DFT results

At the r²SCAN level, NiPd2CuSn4 in C2/m shows an average volume per atom of 18.9 A^3/atom.

According to GFN1-xTB (tight binding), Rh8Au in I4/mmm (-2% biaxial strain in the (001) plane) has an average volume per atom of 14.4 A^3/atom.

According to PET-MAD-S 1.6 (machine-learned potential), YLuAl2O6 in P-3m1 (-1% uniaxial strain along [1-100]) has an average volume per atom of 11.4 A^3/atom.

According to BEEF-vdW, ordered Rb0.5K2.5As in P3m1 has an average volume per atom of 41.1 A^3/atom.

According to r²SCAN, CuInBr4 in I-4 (remark: doubtful: two programs disagree under PBEsol) has an average volume per atom of 31.7 A^3/atom.

At the PBEsol level, Cu2ZnSnS3Se in Cc shows an average volume per atom of 20.3 A^3/atom.

At the PET-OMat-S (machine-learned potential) level, ordered Co2AlSi1.5Ge0.5 in Cm (at 15 GPa) shows an average volume per atom of 11.8 A^3/atom.

At the r²SCAN level, Ti2Cr2C3N in R-3m shows an average volume per atom of 9.0 A^3/atom.

According to PBEsol, BaPtZn3 in Pm-3m has an average volume per atom of 23.0 A^3/atom.

Measurements on CO2 (Pa-3) find a volume of 14.82 Å³/atom (150 K, diffraction). According to BEEF-vdW, carbon dioxide in Pbcn has an average volume per atom of 16.3 A^3/atom.

At the r²SCAN level, Ti2MoRh in Pm-3m shows an average volume per atom of 15.1 A^3/atom.

According to PET-OMAD-S (machine-learned potential), Ba3PSb in Pmmn has an average volume per atom of 38.5 A^3/atom.

According to PBEsol, Pb3CdSnTe5 in R3m (+0.8% biaxial strain in the (0001) plane) has an average volume per atom of 31.8 A^3/atom.

According to r2SCAN+D3(BJ), POI3 in Pmn21 has an average volume per atom of 37.7 A^3/atom.

According to r²SCAN, Zr5Cu3 in P4/mmm (+1% biaxial strain in the (001) plane) has an average volume per atom of 18.9 A^3/atom.

According to GFN1-xTB (tight binding), AlB3As4 in R3m (+1% uniaxial strain along [1-100]) has an average volume per atom of 15.1 A^3/atom.